DFT results

## elpasolite CrKRb2F6
r²SCAN results
r2SCAN saturation magnetization μ_0M_s: 0.20 T

## MgFeO3 (space group R3)
r²SCAN+U results
atomic volume: 9.8 A^3/atom

## ZnCuTb (space group Pnma)
GGA-PBE results
bulk modulus: 74 GPa

## cubic WCaSr2O6
r²SCAN results
computed energy gap: 3.27 eV
experimental value: WCaSr2O6 (P21/c): band gap = 3.6 eV (powder, diffuse reflectance)

## ordered Hg0.5Cd0.5Se (space group C2/c)
r²SCAN+rVV10, averaged at 300 K results
avg. m_h*: 0.90 mₑ

## NiMnF6 (space group P-31c)
r²SCAN+U results
computed lowest direct bandgap: 3.02 eV

## Zn3SiAs2Te2 (space group P-4m2)
r²SCAN+rVV10 results
heat of formation: -0.34 eV/atom

## Bi2Ni3Se2 (space group C2/m)
r²SCAN results
magnetic moment: 0.00 Bohr magnetons per atom